Simulation summary

When O5TaV (Pnma) is measured, the volume is 16.19 Å³/atom (diffraction).
Q: What does DFT (PBEsol) give for O5TaV (space group I4mm, tetragonal)?
A: The volume is 17.0 Å³ per atom.

Q: What does PBE+U give for Mn2O3Zn (space group Immm, orthorhombic)?
A: The magnetization M is 0.00 Bohr magnetons per atom.

Q: What does DFT (PBEsol) give for BrKO3 (space group R3m, rhombohedral) (remark: without LO-TO splitting)?
A: The maximum zone-center phonon frequency (no LO-TO splitting) is 769 1/cm.

In the lab, HfO2 (tetragonal, P42/nmc) shows a density of 10.01 g/cm³ (theoretical density).
Q: What does DFT (PBE) give for rutile hafnium oxide?
A: The density ρ is 9.143 g/cc, the average nearest-neighbor distance is 2.098 angstrom, the a-axis length is 4.865 angstrom, the unit cell dimension c is 3.230 angstrom and the minimum nearest-neighbour distance for Hf is 2.098 angstrom.

Task: estimate the DFT (PBEsol) result for N4NbTi2V (space group C2/m, monoclinic).
Answer: density of states N(E) averaged over approximately EF ± 0.2 eV 0.477 states/eV per atom

Q: What does DFT (r2SCAN) give for Cr2F18Li6Ti (space group P-3m1, trigonal)?
A: The maximum local spin moment is 1.980 Bohr magnetons.

Q: What does DFT (PBEsol) give for Sr2RuNbO6 (space group I4/m) (+0.8% biaxial strain in the (001) plane)?
A: The density of states N(E) averaged over approximately EF ± 0.2 eV is 0.338 states/eV per atom, the DOS spin polarization near EF is -70.07 %, the maximum local spin moment is 0.743 Bohr magnetons, the strain energy is 1.455 meV atom⁻¹ and the avg. in-plane stress (+ = tension) is 2.637 GPa.

Q: What does DFT (PBEsol) give for Fe2OSe (space group Cmmm) (+2% biaxial strain in the (001) plane)?
A: The magnetization M is 0.00 Bohr magnetons per atom.